{"compound": "La₃Ag₂Al", "space_group": "P3̄m1, no. 164", "method": "GAM", "calculated bandgap energy [eV]": 0.00}
{"compound": "wurtzite zinc sulfide", "system": "strained +4.5% in shear between [0001] and [112̄0]", "method": "DD-r²SCANH", "calculated bandgap energy [eV]": 3.82, "measured": "unstrained ZnS (2H, P63mc): band gap 3.91 eV (2 K, gap at Gamma)"}
{"compound": "BaSrCa₂O₄", "space_group": "P4/mmm, no. 123", "method": "HSE06", "calculated bandgap energy [eV]": 3.87}
{"compound": "BeO", "space_group": "F-43m", "method": "HISS", "calculated bandgap energy [eV]": 9.74, "measured": "BeO (wurtzite, P63mc): band gap 10.6 eV"}
{"compound": "NBrCl", "space_group": "P-1", "system": "+0.8% biaxial strain in the (100) plane", "method": "GLLB-SC", "calculated bandgap energy [eV]": 3.50}
{"compound": "ScAgTe₂", "space_group": "P4̄2₁m, no. 113", "method": "RS-DDH", "calculated bandgap energy [eV]": 0.81}
{"compound": "CdGaSbS", "space_group": "R3m, no. 160", "system": "-2.4% isotropic strain within the (112̄0) plane", "method": "HSE06", "calculated bandgap energy [eV]": 0.89}
{"compound": "RbIn₂ClBr₂", "space_group": "I4/mmm, no. 139", "method": "mBEEF", "calculated bandgap energy [eV]": 2.51}